Computed values

Cd₅S₃SeTe₂Zn (Cm, No. 8), -2% biaxial strain in the (010) plane by HISS+SOC => calculated smallest direct gap 1.742 eV, energy relative to the unstrained cell 5.808 meV/atom, mean in-plane stress, positive in tension -1.654 GPa
Al2BAs3 (I-4m2), +1.5% biaxial strain in the (001) plane by HSE06 hybrid DFT => calculated smallest direct gap 1.556 eV
Al8P4As3Sb (P3m1), -1.5% uniaxial strain along [11-20] by r2SCANh => calculated smallest direct gap 1.343 eV
Cd₂HgS₂Se (R3m, No. 160), on the lattice of HgMg2S2Se by HISS+SOC => calculated smallest direct gap 1.378 eV
As₂Rh₂Sr (P3₂21, No. 154), on the lattice of SrRh2P2 by HSE06 hybrid DFT => calculated smallest direct gap 0.586 eV
PbS₂Zn (Pmn2₁, No. 31) by HSE06 hybrid DFT => calculated smallest direct gap 1.789 eV
AsLiSr (P6̄m2, No. 187) by HSE06 hybrid DFT => calculated smallest direct gap 1.505 eV
Ga3AlSbAs3 (Amm2) by HSE06 hybrid DFT => calculated smallest direct gap 0.983 eV, hole mass (harmonic mean over directions) 0.143 m_e
rock-salt CdS (Fm3̄m, No. 225), +1% uniaxial strain along [111] by r2SCAN meta-GGA => calculated smallest direct gap 2.262 eV [measured: unstrained CdS (P63mc): band gap = 2.4 eV (bulk)]
GaB2NAs2 (P3m1), at 1.5 GPa by r2SCAN meta-GGA => calculated smallest direct gap 0.286 eV
NaBiSe2 (R-3m) by DD-r2SCANH+SOC => calculated smallest direct gap 1.391 eV
BeZn2S2Se (I-4m2) by r2SCAN meta-GGA => calculated smallest direct gap 2.967 eV
Bi₂Ca₃Se₆ (R3̄m, No. 166) by DFT (PBEsol) => calculated smallest direct gap 0.883 eV
LaYCN2O2 (P3m1), at 10 GPa by HSE06 hybrid DFT => calculated smallest direct gap 5.288 eV
Br₆CsIn₂Y (R3, No. 146), on the lattice of CsLaIn2Br6 by GW (G0W0@r2SCAN) => calculated smallest direct gap 5.642 eV
CSi₇ (Pmm2, No. 25) by LAK => calculated smallest direct gap 0.229 eV
Al3P2As (P3m1), +2.25% biaxial strain in the (0001) plane, other dimensions held by rSCAN => calculated smallest direct gap 2.629 eV
Mg₅Se₄Te (R3m, No. 160) by DFT-LDA => calculated smallest direct gap 1.256 eV
OsO4 (I-42m), at 4 GPa by HSE06+D3 => calculated smallest direct gap 4.539 eV
AgRhS₂ (R3̄m, No. 166), on the lattice of AuRhS2 by HISS => calculated smallest direct gap 3.019 eV
CaAl2Si2-type As₂BaMg₂ by HSE06 hybrid DFT => calculated smallest direct gap 2.174 eV
Sr3Ga3Ge2SbO14 (P321), +3% biaxial strain in the (0001) plane by DD-RSH-CAM => calculated smallest direct gap 7.047 eV
MgO (Pm-3m) by DFT-LDA => calculated smallest direct gap 3.735 eV [measured: MgO (rock salt, Fm-3m): band gap = 7.7 eV]
CsRb5Au2Br4 (C2/m), -0.5% biaxial strain in the (001) plane by r2SCAN+D4 => calculated smallest direct gap 3.527 eV
CaCl₄K₂ (C2/m, No. 12), +2% biaxial strain in the (010) plane, other dimensions held by HSEsol => calculated smallest direct gap 6.235 eV
AsGa₃InP₃ (P3m1, No. 156) by HISS => calculated smallest direct gap 1.850 eV
Li3AgCl4 (R3m), +2% biaxial strain in the (0001) plane, other dimensions held by evGW@r2SCAN => calculated smallest direct gap 6.000 eV
ilmenite-type GeMgO₃ (R3̄, No. 148), -1.5% biaxial strain in the (10-10) plane by HSE06 hybrid DFT => calculated smallest direct gap 6.248 eV, energy relative to the unstrained cell 5.058 meV/atom, mean in-plane stress, positive in tension -5.690 GPa [measured: unstrained GeMgO3 (Pbca): optical gap = 5.68 eV (polycrystal, 295 K, diffuse reflectance)]
W3MoS5Se3 (P3m1), +0.8% uniaxial strain along [11-20] by TASK => calculated smallest direct gap 1.226 eV
BiO₄P (Cmcm, No. 63) by DFT-LDA => calculated smallest direct gap 4.108 eV
CdMg₂Te₄Zn (R3m, No. 160) by PBEsol+D3(BJ) => calculated smallest direct gap 1.214 eV
As₄Ga₅P (Imm2, No. 44) by DFT (PBEsol) => calculated smallest direct gap 0.663 eV [measured: GaP0.2As0.8 (alloy, F-43m): band gap = 1.67 eV (polycrystal, 1e+17 carriers per cm³, 300 K, direct, electroreflectance)]